We ran PBE0@PBE on Se substituting for S in orthorhombic GeS in Pnma (1 in 16) and found that its calculated widest gap near the Fermi level is 2.375 eV and its calculated gap between filled and empty levels is 2.375 eV. In the lab, undoped GeS (orthorhombic layered, Pnma) shows a band gap of 1.69 eV (80 K, optical absorption). When tetragonal AlNbO4 in I-4m2 is calculated with mBJ, the calculated widest gap near the Fermi level is 2.370 eV and the calculated gap between filled and empty levels is 2.370 eV. When rhombohedral Li2TaNbO6 in R3 is calculated with HSEsol, the calculated widest gap near the Fermi level is 4.952 eV and the calculated gap between filled and empty levels is 4.952 eV. When As substituting for Se (site 2 of 4) in Al2Se3 in R3 (1 in 24) is calculated with r²SCAN, the calculated widest gap near the Fermi level is 1.740 eV and the calculated gap between filled and empty levels is 0.000 eV. Experiment gives undoped Al2Se3 (α) a band gap of 3.1 eV. When Cl substituting for O (site 1 of 2) in BaZrO3 in I4/mcm (8.33% Cl) is calculated with GGA-PBEsol, the calculated widest gap near the Fermi level is 2.778 eV and the calculated gap between filled and empty levels is 0.000 eV. In the lab, undoped BaZrO3 (cubic perovskite, Pm-3m) shows a band gap of 5.33 eV. When zincblende AlSb is calculated with HSE06@PBE, the calculated widest gap near the Fermi level is 1.789 eV and the calculated gap between filled and empty levels is 1.789 eV. In experiments on AlSb (F-43m), the band gap is 1.62 eV (zincblende). We ran r²SCAN on silicon replacing phosphorus in rhombohedral B6P in R-3m (1 of 4 replaced) and found that its calculated widest gap near the Fermi level is 2.613 eV and its calculated gap between filled and empty levels is 0.000 eV. When undoped B6P (rhombohedral, R-3m) is measured, the band gap is 3.4 eV (298 K, indirect). We ran HSE06 on antimony replacing tellurium (6-fold site) in a sheet of Bi2Te3 (1 of 21 replaced) and found that its calculated widest gap near the Fermi level is 0.901 eV, its calculated gap between filled and empty levels is 0.272 eV and its largest spin moment on one atom is 0.209 μB. When Ge3Si5 in R3m is calculated with WC, the calculated widest gap near the Fermi level is 0.436 eV and the calculated gap between filled and empty levels is 0.436 eV. When neutral calcium on the strontium site in trigonal Sr2CaO3 in P-3m1 (24-atom supercell under -2.4% (0001) biaxial strain ({111} of the parent cubic lattice)) is calculated with r2SCAN0, the calculated widest gap near the Fermi level is 5.921 eV and the calculated gap between filled and empty levels is 5.921 eV. We ran HSE06 on trigonal Mo2Se3Te in P3m1 and found that its calculated widest gap near the Fermi level is 1.120 eV and its calculated gap between filled and empty levels is 1.120 eV. When Mo2Se3Te (alloy, P63/mmc) is measured, the optical gap is 1.42 eV (1 layer, photoluminescence peak). When a neutral vacancy on the tellurium sublattice (site 3 of 3) in monoclinic BiSb3Se3Te3 in Cm (calculated in a cell of 30 atoms) is calculated with PBE+D3(BJ), the calculated widest gap near the Fermi level is 0.235 eV and the calculated gap between filled and empty levels is 0.235 eV. We ran PBE0 on hexagonal HgS in P6_3mc and found that its calculated widest gap near the Fermi level is 1.131 eV and its calculated gap between filled and empty levels is 1.131 eV. When HgS (P3221) is measured, the band gap is 2.0 eV. We ran GGA-PBE on rhombohedral LiNbO3 in R3c and found that its calculated widest gap near the Fermi level is 3.522 eV and its calculated gap between filled and empty levels is 3.522 eV. Experiment gives it a band gap of 4.0 eV (approximate). We ran GGA-PBEsol on copper replacing magnesium (site 1 of 2) in rhombohedral Mg2SnSiO6 in R3 (1 of 8 replaced) and found that its calculated widest gap near the Fermi level is 1.904 eV and its calculated gap between filled and empty levels is 0.000 eV. When rhombohedral GaBAsSb in R3m is calculated with LDA, the calculated widest gap near the Fermi level is 0.655 eV and the calculated gap between filled and empty levels is 0.655 eV. We ran r²SCAN on tin replacing aluminum (next to 3 As and 1 P) in trigonal Al3PAs2 in P3m1 (dopant: Sn, 16.7%) and found that its calculated widest gap near the Fermi level is 0.866 eV and its calculated gap between filled and empty levels is 0.000 eV. When bismuth replacing silicon (site 2 of 2) in tetragonal GeSi5N8 in I-4 (1 of 10 replaced) is calculated with HSE06, the calculated widest gap near the Fermi level is 1.620 eV, the calculated gap between filled and empty levels is 0.836 eV and the largest spin moment on one atom is 0.155 μB. When S substituting for Te (site 1 of 3) in Pb6SeTe5 in P2/m (1 in 10) is calculated with HSE06@PBE, the calculated widest gap near the Fermi level is 0.714 eV and the calculated gap between filled and empty levels is 0.714 eV. We ran GGA-PBEsol on a neutral vacancy on the nitrogen sublattice (site 8 of 8) in triclinic Hf2ZrSi3N8 in P1 (calculated in a cell of 28 atoms) and found that its calculated widest gap near the Fermi level is 1.078 eV and its calculated gap between filled and empty levels is 0.018 eV. When rhombohedral MgSiO3 in R32 is calculated with GGA-PBE, the calculated widest gap near the Fermi level is 4.810 eV and the calculated gap between filled and empty levels is 4.810 eV. When MgSiO3 (enstatite, Pbca) is measured, the band gap is 8.8 eV (300 K, normal-incidence specular reflectance). When neutral cadmium on the zinc site (site 2 of 2) in trigonal CdZnS2 in P3m1 (calculated in a cell of 32 atoms) is calculated with HSE06@PBE, the calculated widest gap near the Fermi level is 2.398 eV and the calculated gap between filled and empty levels is 2.398 eV. When a neutral Mg vacancy in Mg3ZnO4 in Pm-3m (32-atom cell) is calculated with PBE0 (remark: doubtful: the moment doesn't fit the electron count, so bands are partly filled on this k-mesh), the calculated widest gap near the Fermi level is 4.246 eV, the calculated gap between filled and empty levels is 0.000 eV, the net spin moment of the cell is 0.750 μB and the largest spin moment on one atom is 0.116 μB. When a neutral vacancy on the sulfur sublattice in chalcopyrite AgGaS2 in I-42d (calculated in a cell of 32 atoms) is calculated with HSE06@PBE, the calculated widest gap near the Fermi level is 1.815 eV and the calculated gap between filled and empty levels is 1.815 eV. When undoped AgGaS2 (I-42d) is measured, the band gap is 2.73 eV (direct).